Crystal & Symmetry & System & Method & Remark & Result & measured \\
\hline
ordered AlSb0.5As0.5 & P-4m2, #115 & - & r²SCAN+rVV10 & - & calculated band gap 1.04 eV & - \\
LiScGeO4 & Pnma, #62 & - & r2SCAN meta-GGA & - & mass density 3.95 g cm⁻³; formation energy ΔEcp relative to the most competing phases 5 meV per atom; atomization energy per atom 5.67 eV atom⁻¹ & - \\
Ba2TmNbO6 & Fm-3m, #225 & - & DFT (PBEsol) & - & PBEsol bandgap without the f bands for the valence state in the Hubbard-I approximation 3.0 eV & - \\
CaYSi2 & Amm2, #38 & - & r2SCAN meta-GGA & - & photon-energy span of the hyperbolic band 0.00 eV; C* 2; L* 69; red–green coordinate a* 0.00; CIE b* -2; minimum ħω_p over polarizations 1.55 eV & - \\
Li6BaPt6 & Immm, #71 & - & r2SCAN meta-GGA & - & incompressibility 90 GPa & - \\
stannite Cu2ZnSiTe4 & I-42m, #121 & - & mBJ & - & calculated difference between the lowest direct gap and the fundamental band gap in mBJ 0.13 eV & - \\
AgZn2AlSe4 & I-42m, #121 & - & HSE06 hybrid DFT & - & net magnetization 0.00 Bohr magnetons per atom & - \\
Y4Mg3Sn & R-3m, #166 & - & r2SCAN meta-GGA & - & mass density 4.22 g cm⁻³; formation energy ΔEcp relative to the most competing phases 45 meV per atom; atomization energy per atom 3.43 eV atom⁻¹; N(EF) 0.64 per eV per atom & - \\
Rb2Se2O5 (rubidium pyroselenite) & C2221, #20 & - & HSE06+D3 & - & calculated band gap 3.49 eV & - \\
La6N5 & P-3m1 & spin-orbit: if heavy & r2SCAN meta-GGA & - & r2SCAN resistivity of a square wire of width 8 nm at 300 K, including any spin-orbit correction 100.3 μΩ·cm & - \\
LaTa2O6 & C2/m, #12 & - & r2SCAN meta-GGA & - & minimum ħω_p over polarizations 0.05 eV; median-to-maximum ratio of the plasma frequencies along the three principal axes 0.18; solar absorption efficiency of a flat surface 71 %; visible light transmittance of a film 10 nm thick 87 %; LSPR quality factor −ε′/ε″ (λ = 633 nm) 0.00; reflectivity at 633 nm 19 % & - \\
Ba(ClO4)2 (barium perchlorate) & Fddd, #70 & - & r²SCAN+rVV10 & - & net magnetization 0.00 Bohr magnetons per atom & - \\
Ca4MnO5 & R-3m & - & r2SCAN meta-GGA & - & atomic volume 13.1 Å3/atom & - \\
Ce2Sb(100) surface & I4/mmm, #139 & - & r2SCAN meta-GGA & - & electron work function 2.91 eV & - \\
CrVO4-type indium vanadate & - & bands: hse06, direction: fastest, kelvin: 300, field: 300, length: 50, alpha: 1.0 & ensemble Monte Carlo (on r²SCAN's valleys corrected by HSE06, with an input set by hand) & with an input chosen by hand & electron vd (300 kV/cm) 0.54 10⁷ cm/s; average electron energy at 300 kV/cm 0.053 eV; transient electron drift velocity averaged over the initial 50 nm at 300 kV/cm 0.53 10⁷ cm/s; Monte Carlo electron mobility along the field 25 cm2/V·s & - \\
La4AgTe3 & Pm-3m, #221 & - & r2SCAN meta-GGA & - & largest local moment 0.15 μB; magnetisation μ0M 0.06 T; absolute value of the spin polarization at EF 43 %; FM stabilisation energy against the most favourable competing order 6 meV per magnetic atom & - \\
HfTaSe & P4/nmm, #129 & - & vdW-DF-cx & - & E_f -0.78 eV atom⁻¹ & - \\
AgBiOTe & P4/nmm, #129 & - & r²SCAN+rVV10 & - & atomic volume 20.9 Å3/atom & - \\
AgCd2GaS4 & Cm & - & HSE06 hybrid DFT & - & atomic volume 23.7 Å3/atom & AgCd2GaS4 (Pmn21): volume = 23.30 Å³/atom (293 K, diffraction) \\
Bi8Te3 & R-3m & - & r2SCAN meta-GGA & - & net magnetization 0.00 Bohr magnetons per atom & - \\
ScP5O14 & Pnma, #62 & - & r²SCAN, from the elastic constants & - & longitudinal elastic wave velocity of the polycrystalline aggregate 6.10 km s⁻¹; polycrystalline shear wave velocity vs 3.40 km s⁻¹; elastic Debye temperature 476 K & - \\
Li6Au(010) surface & Cmcm, #63 & - & r2SCAN meta-GGA & - & E_surf 0.55 J/m² & - \\
K2SnAs2S6 & P-3 & - & HSE06 hybrid DFT & - & calculated band gap 1.93 eV & band gap = 1.89 eV (powder, diffuse reflectance) \\
trigonal strontium digermanide & - & - & r2SCAN meta-GGA & - & net magnetization 0.00 Bohr magnetons per atom & - \\
Ag3Ta7O19 & P63/m, #176 & - & r²SCAN with spin-orbit coupling & - & Rashba contribution to the spin texture at the conduction band edge (r2SCAN) 0.00 %; valley splitting at the valence band maximum (r2SCAN) 0.000 meV & - \\
Nb5Rh & Cmmm, #65 & - & DFT (PBEsol) & - & mass density 9.37 g cm⁻³; formation energy ΔEcp relative to the most competing phases 18 meV per atom; N(EF) 0.82 per eV per atom & - \\
Sc3TaZn3 & R3m, #160 & - & r2SCAN meta-GGA & - & E_f -0.08 eV atom⁻¹ & - \\
FeGaAl & Pmmm & species: O2 & r2SCAN meta-GGA & - & −ΔE_rxn for O2 uptake 10.69 eV per molecule; first-step O2 uptake by mass 1.7 % & - \\
Cd2Zn2Te3Se & C2, #5 & - & strained cells' stresses (r²SCAN+rVV10) & - & longitudinal modulus M passed to AMSET 76 GPa & - \\
Sr2TeI2 & R-3m, #166 & - & HSE06+D3 & - & calculated band gap 3.49 eV & - \\
Ca2ZrO4 & Pbam, #55 & - & ensemble Monte Carlo (on r²SCAN's valleys corrected by HSE06) & - & transient electron drift velocity averaged over the initial 50 nm at 300 kV/cm 0.734 10⁷ cm/s; electron vd (300 kV/cm) 0.75 10⁷ cm/s & - \\
PtSnTe & P213 & - & r2SCAN meta-GGA & - & E_f -0.55 eV atom⁻¹ & - \\